Calculated properties

## ordered GaSe0.375S0.625 (space group P1, No. 1), neutral Ga vacancy (site 1 of 8), supercell size: 32 atoms
HSE06+D3(BJ) results
theoretical maximum bandgap in the neighbourhood of the Fermi energy: 1.309 eV
theoretical highest occupied to lowest unoccupied eigenvalue gap: 0.000 eV
maximum site-projected spin moment: 0.112 Bohr magnetons

## Cu2ScYO2Se2 (space group P4mm, No. 99)
r2SCAN+SOC results
theoretical maximum bandgap in the neighbourhood of the Fermi energy: 1.328 eV
theoretical highest occupied to lowest unoccupied eigenvalue gap: 1.328 eV

## LaScO3 (lanthanum scandium oxide) (space group P-6m2, No. 187), Ti substitutional on Sc, on 1 of 12 sublattice sites
LDA results
theoretical maximum bandgap in the neighbourhood of the Fermi energy: 1.354 eV
theoretical highest occupied to lowest unoccupied eigenvalue gap: 0.000 eV
experimental value: undoped LaScO3 (Pnma): band gap 6.0 eV (onset of optical conductivity)

## Y2CdSe4 (space group I41/amd)
HSE06 results
theoretical maximum bandgap in the neighbourhood of the Fermi energy: 1.496 eV
theoretical highest occupied to lowest unoccupied eigenvalue gap: 1.496 eV

## CrRb3H6 (space group Fm-3m, No. 225), neutral Rb vacancy (12-fold site), supercell size: 40 atoms
DD-r2SCANH results
remark: doubtful
theoretical maximum bandgap in the neighbourhood of the Fermi energy: 2.439 eV

## chalcopyrite copper gallium ditelluride
RS-DDH results
theoretical maximum bandgap in the neighbourhood of the Fermi energy: 1.078 eV
theoretical highest occupied to lowest unoccupied eigenvalue gap: 1.078 eV
experimental value: band gap 1.24 eV (at about 300 K)

## ZnSrC2O6 (space group R-3, No. 148), Se substitutional on O, on 1 of 24 sublattice sites
PBEsol results
theoretical maximum bandgap in the neighbourhood of the Fermi energy: 3.114 eV
theoretical highest occupied to lowest unoccupied eigenvalue gap: 3.114 eV

## CaSb2S4 (space group P1)
GW (G0W0 from PBEsol) results
theoretical maximum bandgap in the neighbourhood of the Fermi energy: 1.704 eV
theoretical highest occupied to lowest unoccupied eigenvalue gap: 1.704 eV

## InTaO4 (space group I41md), neutral Ta-on-In antisite, 24-atom cell
LDA results
remark: doubtful: the moment doesn't fit the electron count, so bands are partly filled on this k-mesh
theoretical maximum bandgap in the neighbourhood of the Fermi energy: 2.360 eV
theoretical highest occupied to lowest unoccupied eigenvalue gap: 0.000 eV

## Cs2Sn2Cl5I (space group Amm2), Se substituting for Cl (site 1 of 3), 1 in 20
r2SCAN results
remark: doubtful
theoretical maximum bandgap in the neighbourhood of the Fermi energy: 1.054 eV

## ReK3C4N4O2 (space group P-1, No. 2), neutral N on the C site (site 1 of 2), supercell size: 28 atoms
DD-r2SCANH results
remark: doubtful
theoretical maximum bandgap in the neighbourhood of the Fermi energy: 4.033 eV

## epsilon-indium(II) selenide, Ag substitutional on Se (site 1 of 2), on 1 of 16 sublattice sites
DD-RSH-CAM results
remark: doubtful
theoretical maximum bandgap in the neighbourhood of the Fermi energy: 0.752 eV
total magnetization of the cell: 0.500 Bohr magnetons
maximum site-projected spin moment: 0.042 Bohr magnetons
experimental value: undoped InSe (P-6m2): band gap 1.31 eV (4 K, near-band-edge photoluminescence peak)

## YAP (yttrium monoaluminate), B substitutional on Al, on 1 of 8 sublattice sites
PBEsol results
theoretical maximum bandgap in the neighbourhood of the Fermi energy: 5.134 eV
theoretical highest occupied to lowest unoccupied eigenvalue gap: 5.134 eV

## LaVO4 (lanthanum orthovanadate) (space group P21/c, No. 14), Cd substitutional on vanadium, on 1 of 4 sublattice sites
DSH results
theoretical maximum bandgap in the neighbourhood of the Fermi energy: 4.405 eV
theoretical highest occupied to lowest unoccupied eigenvalue gap: 4.405 eV
total magnetization of the cell: 3 Bohr magnetons
maximum site-projected spin moment: 1.099 Bohr magnetons
experimental value: undoped LaVO4 (monoclinic monazite, P21/c): band gap 3.5 eV (powder)

## ordered Ga0.5Al0.5P0.5Sb0.5 (space group P-4m2, No. 115), neutral native Ga interstitial, supercell size: 32 atoms
AK13 results
theoretical maximum bandgap in the neighbourhood of the Fermi energy: 1.000 eV
theoretical highest occupied to lowest unoccupied eigenvalue gap: 0.000 eV

## alpha-caesium tetraiodocadmate, neutral I vacancy (4-fold site), supercell size: 28 atoms
r2SCAN results
theoretical maximum bandgap in the neighbourhood of the Fermi energy: 1.563 eV
theoretical highest occupied to lowest unoccupied eigenvalue gap: 1.084 eV